Calculated properties

Hf2ZrNb2S10 in P1, neutral Hf-on-Nb antisite (site 1 of 2), 30-atom cell, from the pure elements by PBEsol (remark: doubtful: it includes the strain energy of another functional's geometry) => ΔE<sub>f</sub> -1.68 eV
AlZr in P-6m2, (11-20) surface, 9.2 Å film by SevenNet-0 (machine-learned potential) (remark: doubtful) => E<sub>surf</sub> 1.38 J/m²
tetragonal CuO in P4<sub>2</sub>/mmc, tetragonal by PBEsol => mean atomic volume 10.7 Å³ per atom; vs experiment: CuO (C2/c): volume = 10.13 Å³/atom (diffraction)
cubic Mo<sub>6</sub>PtAl in Pm-3, cubic by PBE => theoretical bandgap energy 0.00 eV
monoclinic ZrSiN<sub>2</sub>O in Cc, monoclinic by PBEsol => theoretical density 3.535 g/cm^3, ⟨d<sub>NN</sub>⟩ 1.731 angstrom, a-axis length 10.12 angstrom, lattice parameter b 5.670 angstrom, c-axis lattice parameter 5.347 angstrom, β (conventional cell) 91.31 deg
Ta2VC3 in Immm, (001) surface, 4.7 Å film by r2SCAN => work function φ 4.17 eV
LaP3O9 in C2221 by AM05 => theoretical largest energy gap near the Fermi level 4.919 eV, theoretical ε(lowest unoccupied) − ε(highest occupied) 4.919 eV
rhombohedral ordered In<sub>0.8</sub>Ga<sub>0.2</sub>Sb in R3m, rhombohedral, neutral interstitial Sb, 30-atom cell by r2SCAN => N(E) within ~0.4 eV of E<sub>F</sub> 0.089 states/eV per atom
hexagonal GeSb<sub>2</sub>Te<sub>4</sub> in R-3m, rhombohedral, sheet, 1 layer by rev-vdW-DF2 => EA 4.30 eV
B1 YS by LDA (VWN) => N(E) within ~0.2 eV of E<sub>F</sub> 0.465 states/eV per atom, ⟨v<sub>F</sub>⟩ 8.608 10⁵ m/s
trigonal ordered YSc<sub>1.5</sub>Al<sub>0.5</sub>N<sub>3</sub> in P3m1, trigonal, neutral Y vacancy (site 2 of 2), 36-atom cell, from the pure elements by SevenNet-0 (machine-learned potential) => ΔE<sub>f</sub> 6.44 eV
tetragonal VTaC<sub>2</sub> in P4/mmm, tetragonal by PBEsol => Debye temperature from elastic constants 706.3 K